r2SCAN run on epsilon-indium(II) selenide, isolated sheet, 2 ML finished: CBM depth below vacuum = 4.48 eV; vs lab value: InSe (layered, R3m): electron affinity = 4.45 eV (few layers)
vdW-DF-C09 run on MgHgZn3S5 (space group Cm), neutral Zn vacancy (V_{Zn}) (site 1 of 3), simulation box of 30 atoms (remark: doubtful: the moment doesn't fit the electron count, so bands are partly filled on this k-mesh) finished: net spin magnetic moment per cell = 0.971 Bohr magnetons, maximum spin magnetic moment on a single atom = 0.201 Bohr magnetons
PBE+D3(BJ) run on In3AlGa2N6 (space group Cm) finished: formation energy = -0.48 eV atom⁻¹
MACE-MPA-0 (machine-learned potential) run on (111) face-centered cubic cobalt metal surface, 18.3-Å-thick slab finished: surface energy = 2.26 J m⁻²; vs lab value: Co (Fm-3m): mean surface energy = 2.282 J/m² (high temperature, near melting point)
MACE-MPA-0 (machine-learned potential) run on TiRhCoAl (space group P4mm), (110) surface, 6.4 Å film finished: surface energy = 1.83 J m⁻²
MACE-MPA-0 (machine-learned potential) run on Li8SiGeO8 (space group Amm2) finished: VRH shear modulus G = 52.12 GPa, Hill Young's modulus E_H = 130.7 GPa, maximum zone-centre phonon frequency ω_max of the modelled cell = 856.7 cm⁻¹, mixing enthalpy with respect to Cmcm Li4GeO4 and Cmcm Li4SiO4 = 1.610 meV per atom, ν_H = 0.253, polycrystalline longitudinal elastic wave velocity v_l = 7.679 km/s
PW91 run on (100) AlB2N3 surface (space group I-4m2), 4.1-Å-thick slab finished: E_vac − E_VBM = 5.26 eV
PBEsol run on (110) Ta3Mo3N4 surface (space group P4mm), 8.5-Å-thick slab finished: surface energy = 2.29 J m⁻²
rev-vdW-DF2 run on r-boron nitride (space group R3m), isolated sheet, 4 ML finished: cleavage energy E_cl = 0.41 J m⁻²
PBE+D3(BJ) run on SnSSe (space group P21/m) finished: formation energy = -0.46 eV atom⁻¹
rev-vdW-DF2 run on Si2CGe (space group I-42d) (remark: doubtful: it includes the strain energy of another functional's geometry) finished: formation energy = 0.13 eV atom⁻¹
PET-OMat-S (machine-learned potential) run on Ir2Ni (space group P-3m1) finished: average volume per atom = 13.5 Å³/atom
PET-MAD-S 1.6 (machine-learned potential) run on TiNbSi4 (space group F222) finished: softest optical mode frequency at q = 0 (negative if unstable) = 199.9 cm⁻¹
PBE run on (10-11) hexagonal GST-124 surface (space group R-3m), 7.5-Å-thick slab (remark: doubtful) finished: electronic density of states near the Fermi level (within about 0.2 eV) = 0.615 states/eV per atom
PBE run on TaNbO5 (space group P21/m), (010) surface, 9.6 Å film finished: average nearest-neighbor distance = 1.876 Å, vertical distance between the film's topmost and bottommost nuclei = 8.677 Å, minimum interatomic distance = 1.780 Å
SevenNet-0+D3(BJ) (machine-learned potential) run on ordered Cd0.5Zn0.5Te (space group Cm) finished: average volume per atom = 31.2 Å³/atom
LDA run on (11-20) GaAlNAs surface (space group P3m1), 3.6-Å-thick slab (remark: doubtful: it includes the strain energy of another functional's geometry) finished: surface energy = 0.37 J m⁻²
PET-OMat-S+D3(BJ) (machine-learned potential) run on PtS2 (platinum disulphide) (space group P-3m1) finished: average volume per atom = 17.3 Å³/atom; vs lab value: volume = 18.26 Å³/atom (diffraction)
r2SCAN run on Cd2HgZnTe4 (space group P3m1), As dopant on a Te site (As_{Te}) (next to 3 Hg and 1 Zn), sublattice concentration 1/16 finished: substitution energy = 1.00 eV
PBE run on (10-10) C14 Be2V surface (space group P63/mmc), 3.8-Å-thick slab finished: electronic density of states near the Fermi level (within about 0.2 eV) = 0.793 states/eV per atom
PBE+D3(BJ) run on Mo2SSe3 (space group P2/m), sheet, 2 layers finished: E_vac − E_VBM = 4.82 eV
PBEsol run on RuNiSi4 (space group P4/mmm) finished: a-axis length = 3.844 Å, unit cell dimension c = 5.659 Å, theoretical density = 5.404 g/cc, average nearest-neighbor distance = 2.358 Å, minimum interatomic distance = 2.343 Å
PBE+rVV10L run on RhB (rhodium monoboride) (space group P63/mmc), (10-10) surface, 11.6-Å-thick slab finished: electronic density of states near the Fermi level (within about 0.2 eV) = 0.194 states/eV per atom
PBE run on Bi2O2Se (bismuth oxyselenide) (space group I4/mmm), As dopant on a Se site (As_{Se}), sublattice concentration 1/5 finished: calculated E_gap (HOMO-LUMO) = 0.000 eV
PBEsol run on (001) η-AuSn4 surface (space group Ccce), 10.0-Å-thick slab finished: calculated electronic band gap = 0.00 eV
PBEsol run on anatase TiO2 (space group I41/amd), V substituting for Ti, under +0.75% of biaxial strain in the (001) plane, 10% V finished: a-axis length = 3.801 Å, unit cell dimension c = 9.420 Å, mean dopant–neighbour distance over the 6 closest atoms = 1.918 Å, relative change in volume per atom = -0.630 %
LDA run on α-stannous sulfide, isolated sheet, layer count 1 finished: E_vac − E_VBM = 4.97 eV; vs lab value: SnS (Pnma): ionisation energy = 4.71 eV (single crystal, 300 K, XPS)
PBE run on α-V2O5 (space group Pmmn), (010) surface, 17.3 Å film finished: CBM depth below vacuum = 5.58 eV; vs lab value: V2O5 (Pmmn): electron affinity = 6.46 eV
PBEsol run on Si3C (space group Pmn21), N dopant on a C site (N_{C}), sublattice concentration 1/8 finished: a-axis length = 3.378 Å, b = 5.748 Å, unit cell dimension c = 6.014 Å, mean dopant–neighbour distance over the 4 closest atoms = 1.937 Å, relative change in volume per atom = -0.318 %
PBEsol run on PbCO3 (lead(II) carbonate), film with its surfaces parallel to the (010) planes, ~8 Å thick finished: a-axis length = 6.067 Å, b = 8.480 Å, average nearest-neighbor distance = 1.520 Å, vertical distance between the top and bottom atoms = 7.291 Å
PBEsol run on NaInSe2 (space group R-3m), neutral antisite Na on the In sublattice (Na_{In}), 28 atoms per supercell, pure elements as reference finished: defect formation energy = 1.43 eV
PBEsol run on ordered Cd0.5Zn0.5O (space group P3m1) finished: calculated E_gap (HOMO-LUMO) = 0.000 eV, calculated largest energy gap near the Fermi level = 0.360 eV